{"compound": "wurtzite beryllium monoxide", "space_group": "No. 186", "system": "ε_biax = -0.5% in the (0001) plane", "method": "HSE06@PBE", "calculated direct band gap [eV]": 9.620, "observed": "unstrained BeO (wurtzite, P63mc): band gap = 10.59 eV"}
{"compound": "PI₃ (phosphorus(III) iodide)", "space_group": "No. 148", "system": "under uniaxial strain of -1.5% in the [11̄00] direction", "method": "DFT-HSE06", "calculated direct band gap [eV]": 2.885}
{"compound": "Pb₂HgS₃", "space_group": "No. 71", "method": "SCAN", "remark": "doubtful: the gap is so narrow that the bands may be crossed or inverted", "calculated direct band gap [eV]": 1.136}
{"compound": "Ti₂N₂O", "space_group": "No. 9", "method": "DFT-PBEsol", "calculated direct band gap [eV]": 1.440}
{"compound": "MoSnSi", "space_group": "No. 153", "system": "-3% (0001) biaxial strain, out-of-plane dimension fixed", "method": "HSE06@PBE", "calculated direct band gap [eV]": 0.908}
{"compound": "Mg₃ZnO₄", "space_group": "No. 123", "system": "-3.6% axial strain along [001] at fixed cross-section", "method": "GW (G₀W₀@PBE)", "calculated direct band gap [eV]": 5.765}
{"compound": "GeSi7C8", "space_group": "P3m1", "system": "-2.25% uniaxial strain along [0001]", "method": "DFT-PBEsol", "calculated direct band gap [eV]": 3.152}
{"compound": "Ag2TaSbO6", "space_group": "R-3", "method": "HSE06@PBE", "calculated direct band gap [eV]": 3.451}
{"compound": "cubic caesium lead bromide", "method": "DFT-HSE06", "calculated direct band gap [eV]": 2.267}
{"compound": "CsTlCl3", "space_group": "Fm-3m", "system": "-1% uniaxial strain along [111]", "method": "PBE+D3(BJ)", "calculated direct band gap [eV]": 1.587}
{"compound": "Na₃TaNb₂O₉", "space_group": "No. 38", "method": "rSCAN", "calculated direct band gap [eV]": 2.900}
{"compound": "β-trisilicon tetranitride", "system": "P63/m before relaxation", "method": "DFT-HSE06", "calculated direct band gap [eV]": 5.935, "observed": "Si3N4 (c (cubic), Fd-3m): band gap = 4.8 eV"}
{"compound": "Janus SnSSe", "space_group": "P3m1", "system": "+1.5% biaxial strain in the (0001) plane, other dimensions held", "method": "GW (G₀W₀@LDA)", "calculated direct band gap [eV]": 1.544}
{"compound": "GaBP₂", "space_group": "No. 160", "system": "ε_biax = -1.6% in the (0001) plane", "method": "HSE06@PBE", "calculated direct band gap [eV]": 2.145}
{"compound": "LiNbCl₆ (lithium hexachloroniobate)", "space_group": "No. 148", "system": "-2.4% axial strain along [0001] at fixed cross-section", "method": "DFT-PBEsol", "calculated direct band gap [eV]": 2.047}
{"compound": "Sr₂PbHfO₆", "space_group": "No. 225", "method": "DFT-HSE06", "calculated direct band gap [eV]": 4.208}
{"compound": "CdZn3Te4", "space_group": "P3m1", "method": "DFT (LDA)", "calculated direct band gap [eV]": 0.756}
{"compound": "SrGeS3", "space_group": "R3m", "method": "rev-vdW-DF2", "calculated direct band gap [eV]": 0.476}
{"compound": "LaLuAl₂O₆", "space_group": "No. 121", "system": "+3% (001) biaxial strain, out-of-plane dimension fixed", "method": "DFT-PBE", "calculated direct band gap [eV]": 3.991}
{"compound": "InS (indium(II) sulfide)", "system": "2D form, +0.8% in-plane uniaxial strain perpendicular to the shortest lattice vector", "method": "DFT-r2SCAN", "calculated direct band gap [eV]": 2.232}
{"compound": "W₃MoS₈", "space_group": "No. 44", "system": "ε_biax = +1% in the (010) plane", "method": "PBE+D3(BJ)", "calculated direct band gap [eV]": 1.551, "observed": "Mo0.25W0.75S2 (alloy, P63/mmc): optical gap = 1.9 eV (1 layer, reflectance contrast at room temperature)"}
{"compound": "Mg₂SbI", "space_group": "No. 160", "method": "r2SCAN+D3(BJ)", "calculated direct band gap [eV]": 0.734}
{"compound": "YScAl₂N₄", "space_group": "No. 25", "system": "ε_biax = -2% in the (001) plane", "method": "HSE03", "calculated direct band gap [eV]": 1.616}
{"compound": "rocksalt sodium fluoride", "system": "[001]–[110] shear strain: +4.5%", "method": "PBE0@PBE", "calculated direct band gap [eV]": 8.899, "observed": "unstrained NaF (Fm-3m): band gap = 11.5 eV"}
{"compound": "AlBN₂", "space_group": "No. 160", "method": "GW (G₀W₀@PBE)", "calculated direct band gap [eV]": 5.488}
{"compound": "Cs6OBr4", "space_group": "R-3c", "system": "-1.5% biaxial strain in the (10-10) plane", "method": "PBE0", "calculated direct band gap [eV]": 3.839}
{"compound": "In3AlP3As", "space_group": "P3m1", "method": "DFT-HSE06", "calculated direct band gap [eV]": 1.283}
{"compound": "WZ gallium monoarsenide", "method": "DFT (LDA)", "calculated direct band gap [eV]": 0.459, "observed": "GaAs (cubic, F-43m): band gap = 1.4 eV (298 K)"}
{"compound": "InGa₅P₃As₃", "space_group": "No. 8", "method": "HSE06@PBE", "calculated direct band gap [eV]": 1.469}
{"compound": "zinc-blende SnC", "space_group": "F-43m", "system": "+1.6% uniaxial strain along [110], other dimensions held", "method": "HSE06@PBE", "calculated direct band gap [eV]": 1.396}
{"compound": "MgGeO₃ (magnesium metagermanate)", "space_group": "No. 148", "system": "in the MgSiO₃ lattice", "method": "DFT-PBE", "calculated direct band gap [eV]": 4.557, "observed": "unstrained MgGeO3 (Pbca): optical gap = 5.68 eV (polycrystal, 295 K, diffuse reflectance)"}
{"compound": "BeZnSeTe", "space_group": "No. 25", "system": "+3.6% (100) biaxial strain, out-of-plane dimension fixed", "method": "GW (G₀W₀@PBE)", "calculated direct band gap [eV]": 2.065}